Computed values

GGA-PBE run on Ga₄PAsSb₂ (P1) finished: lattice constant a = 7.243 Å, length of lattice vector b = 8.379 Å, cell length c = 8.385 Å, volumetric mass density = 5.024 g/cm^3, mean NN distance = 2.492 Å
GGA-PBE run on Fe₂AlB₂ MAB phase finished: lattice constant a = 2.915 Å, length of lattice vector b = 11.02 Å, cell length c = 2.852 Å, volumetric mass density = 5.810 g/cm^3, mean NN distance = 2.011 Å, shortest Al nearest-neighbour distance = 2.274 Å [experimental value: a = 2.923, b = 11.027, c = 2.865 Å (powder XRD, on the paper's own axes)]
GGA-PBEsol run on HfTi3O8 (Cm), -1.2% biaxial strain in the (001) plane finished: lattice constant a = 12.28 Å, length of lattice vector b = 3.753 Å, cell length c = 6.684 Å, volumetric mass density = 5.069 g/cm^3, mean NN distance = 1.867 Å, shortest Ti nearest-neighbour distance = 1.742 Å
GGA-PBE run on Ni₂AlAs (nickel aluminum arsenide) (Pmn2₁), +0.8% biaxial strain in the (001) plane finished: lattice constant a = 3.539 Å, length of lattice vector b = 5.436 Å, cell length c = 5.677 Å, volumetric mass density = 6.669 g/cm^3, mean NN distance = 2.377 Å, shortest Al nearest-neighbour distance = 2.401 Å